ordered In₀.₇₅Ga₀.₂₅P₀.₅Sb₀.₅ in Pm / GGA-PBEsol / atomic volume 28.4 Å^3/atom
Nb₇Ta₂ in C2/m, pressurized to 8 GPa / PET-OMAD-S (machine-learned potential) / atomic volume 16.7 Å^3/atom
PdMo₈ in I4/mmm / GGA-PBEsol / atomic volume 15.3 Å^3/atom
In₃Sc₄N₇ in I4/mmm, +1% equibiaxial strain in (001) / GGA-PBEsol / atomic volume 12.0 Å^3/atom
Bi3SbSeTe5 in Pm, +0.5% biaxial strain in the (001) plane / rev-vdW-DF2 / atomic volume 33.5 Å^3/atom
Ca₃Sr₂Ba in P4/mmm, +2% equibiaxial strain in (100) / r²SCAN / atomic volume 51.3 Å^3/atom
Co₃P₂O₈ in Cmce / GGA-PBEsol / atomic volume 9.6 Å^3/atom; vs experiment: Co3P2O8 (P21/c): volume = 12.29 Å³/atom (diffraction)
Ge₂SbTe₂Se in Pm / r²SCAN+rVV10 / atomic volume 28.7 Å^3/atom
GeS2 in I-42d, +1% biaxial strain in the (100) plane / GGA-PBEsol / atomic volume 23.7 Å^3/atom; vs experiment: unstrained GeS2 (I-42d): volume = 22.88 Å³/atom (diffraction)
Sn2Si5C in P3m1 / MACE-MPA-0 (machine-learned potential) / atomic volume 20.8 Å^3/atom
ordered KTa₀.₅Nb₀.₅O₃ in Cm, ε_[001] = +2%, uniaxial / PET-OMAD-S (machine-learned potential) / atomic volume 12.8 Å^3/atom
ordered AgBiSe₀.₅S₂.₅ in Cm, pressurized to 3 GPa / MACE-MPA-0 (machine-learned potential) / atomic volume 24.2 Å^3/atom
La₅As₄Bi in I4/mmm, ε_[110] = -1%, uniaxial / GGA-PBEsol / atomic volume 29.6 Å^3/atom
Ti2CuAl2 in I4mm, +1% biaxial strain in the (001) plane / r²SCAN / atomic volume 15.1 Å^3/atom
Al₃La₄ in R3̄ / r²SCAN / atomic volume 28.6 Å^3/atom
Pd2CuIn in P4/mmm / MACE-MPA-0 (machine-learned potential) / atomic volume 15.8 Å^3/atom
C₂CdN₂Se₂ in P2₁/c / optB88-vdW / atomic volume 20.4 Å^3/atom
wurtzite-kesterite ZnAg₂SiS₄, ε_[010] = +1.5%, uniaxial / PET-OMAD-S (machine-learned potential) / atomic volume 20.3 Å^3/atom
Ni₂PtGe₄ in R3̄m / r²SCAN / atomic volume 15.3 Å^3/atom
SrBa2Te3 in P-3m1 / PET-OMat-S (machine-learned potential) / atomic volume 42.3 Å^3/atom
IrCo₄Ti in F4̄3m / r²SCAN (remark: doubtful) / atomic volume 12.1 Å^3/atom
Al₂LuLaO₆ in P4/mmm, pressurized to 3 GPa / r²SCAN / atomic volume 10.2 Å^3/atom
Mg2SnO4 in C2/m / HSE06 / atomic volume 11.7 Å^3/atom
AuV₅C₂ in Immm / GFN1-xTB (tight binding) / atomic volume 10.7 Å^3/atom
Sr2Ni6Sn in C2/m / HSE06 / atomic volume 16.8 Å^3/atom
TaWNiAl in F-43m / LDA / atomic volume 14.3 Å^3/atom
CuMn₅Ge₂ in Amm2, ε_[010] = -3%, uniaxial / GGA-PBEsol / atomic volume 11.5 Å^3/atom
CaAs in P6̄2m / GGA-PBEsol / atomic volume 25.6 Å^3/atom; vs experiment: volume = 26.39 Å³/atom (diffraction)
ThNa₂As₂ in P3̄m1 / GGA-PBEsol / atomic volume 25.8 Å^3/atom
Ru₃Mn in Pmmn / SevenNet-0 (machine-learned potential) / atomic volume 13.4 Å^3/atom
TiMoGe in Pnma / r²SCAN / atomic volume 15.8 Å^3/atom
Zr₃W₂C₅ in R3̄m / GGA-PBEsol / atomic volume 11.6 Å^3/atom